With r2SCAN+rVV10, we obtain for a (1 1 0)-oriented orthorhombic ThTaGe2 surface (Pnma) a work function φ of 3.79 eV. Calculations on a neutral lanthanum-site vacancy (V_La) in hexagonal LaPdCd (P-62m) with r2SCAN meta-GGA yield a total magnetic moment difference (cell with one vacancy minus perfect cell) of 0.00 μB. Calculations on a (1 2 -1)-oriented monoclinic CrP2O7 surface (P2_1) with r2SCAN+rVV10 (remark: may be polar) yield a surface formation energy of 0.97 J/m^2. Calculations on orthorhombic Ga3O3N (Imm2) with r2SCAN meta-GGA yield a mass density of 6.24 g cm⁻³, an energy relative to competing phases of 82 meV atom⁻¹ and an E_coh of 4.68 eV per atom. With r2SCAN meta-GGA, we obtain for a (1 0 1)-oriented monoclinic Ta2V3C4 surface (C2/m) a surface formation energy of 2.18 J/m^2. With r2SCAN meta-GGA, we obtain for PdAu3 (I4/mmm) a formation energy from the elements of -0.09 eV per atom. In the lab, PdAu3 (alloy, Fm-3m) shows a formation enthalpy of -32 kJ/mol (298 K, direct reaction calorimetry). Calculations on rhombohedral Rh3Te8 (R-3) with r2SCAN+rVV10 yield a bulk elastic modulus of 72 GPa. With HSE06 with spin-orbit coupling where it matters, over all directions, we obtain for rhombohedral TlSbO3 (R-3) a conduction-band effective mass of 0.90 mₑ. With r2SCAN meta-GGA, we obtain for a (1 0 3)-oriented tetragonal Er2TeO6 surface (P4_2/mnm) a surface formation energy of 1.47 J/m^2. Calculations on Ta2W (I4/mmm) with r2SCAN meta-GGA yield an average volume per atom of 17.2 Å^3/atom. With r2SCAN+rVV10, we obtain for ZnHfN2 (P3m1) a conduction-band effective mass of 1.05 mₑ. With HSE06, as a correction to r2SCAN+rVV10, we obtain for the (0001) surface of Bi2GeTe4 (R-3m) a HSE06 depth of the valence band maximum below the vacuum level of 4.85 eV and an EA (HSE06, most stable surface) of 4.09 eV. Calculations on orthorhombic CaSc2O4 (Pnma) with r2SCAN meta-GGA yield a r2SCAN electronic dielectric constant of 4.21. Calculations on orthorhombic ZrCuAl (Imma) with r2SCAN meta-GGA yield a formation energy from the elements of -0.46 eV per atom. With r2SCAN meta-GGA, we obtain for a (11-21)-oriented hexagonal CaPd2Cu3 surface (P6/mmm) a r2SCAN-calculated energy of nondissociative adsorption of CH4 of -0.21 eV. Calculations on the (001) surface of Ra2ErO3Cl (P4/nmm) with HSE06, with the vacuum from r2SCAN (remark: 4f levels left out) yield a HSE06 ionization potential of the most stable surface of 6.37 eV and an EA (HSE06) of 1.48 eV.